At the BLYP level, Nb2CuAl in I4/mmm shows a volume per atom of 16.6 Å³/atom. At the DFT-HSE06 level, trigonal gallium aluminum phosphide GaAl<sub>7</sub>P<sub>8</sub> in #156 shows a computed E<sub>g</sub> (direct) of 2.855 eV. According to DFT-r2SCAN, orthorhombic scandium tungsten boride ScW<sub>2</sub>B<sub>4</sub> in #71 has a formation energy from the elements of -0.67 eV/atom. According to vdW-DF2, tetragonal MgCdSeS in #109 has a formation energy from the elements of -0.98 eV/atom. According to DFT-PBEsol, tetragonal Sr<sub>2</sub>TiO<sub>3</sub>F<sub>2</sub> in #129 (remark: without LO-TO splitting) has an ω<sub>max</sub>(Γ) of 878 1/cm. At the DFT-PBEsol level, trigonal intermetallic Mo<sub>2</sub>RuAl<sub>9</sub> in #149 shows a formation energy from the elements of -0.24 eV/atom. At the DFT-r2SCAN level, hexagonal intermetallic SnAg<sub>4</sub>In<sub>3</sub> in #187 shows a volume per atom of 21.5 Å³/atom. According to DFT-r2SCAN, tetragonal intermetallic Ti<sub>6</sub>Nb<sub>4</sub>CoPd in #139 (+1.5% biaxial strain parallel to (110)) (remark: doubtful) has an elastic strain energy of 2.096 meV/atom. At the DFT-r2SCAN level, tetragonal lithium tantalum nitride LiTaN<sub>2</sub> in #122 (constrained to the LiVN<sub>2</sub> lattice) (remark: without LO-TO splitting) shows an ω<sub>max</sub>(Γ) of 953 1/cm. According to DFT-r2SCAN, rhombohedral potassium scandium indium chloride K<sub>2</sub>ScInCl<sub>6</sub> in #148 has a density ρ of 2.425 g/cm^3, an avg. NN distance r<sub>NN</sub> of 2.689 Å, an a-axis lattice constant of 7.774 Å, a cell length c of 17.69 Å and an average distance between K and its 9 nearest neighbours of 3.545 Å. At the PET-OMat-S (machine-learned potential) level, hexagonal Ca<sub>4</sub>N<sub>2</sub>ClI in #187 (remark: without LO-TO splitting) shows an ω<sub>max</sub>(Γ) of 471 1/cm. At the DFT-PBEsol level, TaAlCo4 in F-43m (on the lattice of TaNiCo4) shows a DOS within ~0.2 eV of E<sub>F</sub> of 1.200 states/eV per atom. According to DFT-PBEsol, cubic Ca<sub>4</sub>TeO<sub>3</sub> in #221 has an effective mass of electrons of 0.45 m₀. At the DFT-HSE06 level, delta-WC (applied [0001]–[11-20] shear of +6.75%) (remark: without LO-TO splitting) shows an ω<sub>max</sub>(Γ) of 706 1/cm. According to DFT-PBEsol, MnOs2Al3 in Cmmm has a volume per atom of 13.4 Å³/atom. At the DFT-PBEsol level, tetragonal Si<sub>5</sub>C in #119 shows a volume per atom of 16.3 Å³/atom. According to MS2, tetragonal barium magnesium silicide BaMg<sub>2</sub>Si<sub>2</sub> in #139 has a DOS within ~0.2 eV of E<sub>F</sub> of 0.152 states/eV per atom. According to DFT (LDA), ScCo2Pb in Fm-3m has a magnetic moment per atom of 0.26 μB per atom. According to DFT-PBEsol, L10 MnPd in #123 (uniaxial strain ε = +2% along [001]) has a volume per atom of 14.0 Å³/atom. As measured, unstrained MnPd (P4/mmm) has a volume of 14.84 Å³/atom (diffraction). At the SevenNet-0 (machine-learned potential) level, tetragonal intermetallic ZrRu<sub>2</sub>Zn in #123 shows a volume per atom of 15.9 Å³/atom. According to DFT-PBEsol, tetragonal magnesium zinc oxide Mg<sub>2</sub>Zn<sub>3</sub>O<sub>5</sub> in #119 (-1% biaxial strain parallel to (001)) (remark: without LO-TO splitting) has an ω<sub>max</sub>(Γ) of 621 1/cm. At the DFT-r2SCAN level, monoclinic Nb<sub>2</sub>Ti<sub>2</sub>CN in #6 (constrained to the Hf<sub>2</sub>Ti<sub>2</sub>CN lattice) shows a ρ(300 K) of 56.8 μΩ·cm. At the HSE12s level, wurtzite MgTe in P63mc (+1.5% biaxial strain in the (0001) plane, other dimensions held) shows a lowest zone-center optical phonon frequency (negative if imaginary) of 44.22 1/cm. According to DFT-HSE06, tetragonal intermetallic NiCu in #141 has a DOS within ~0.2 eV of E<sub>F</sub> of 0.367 states/eV per atom and a mean magnitude of the group velocity on the Fermi surface of 3.547 10⁵ m/s.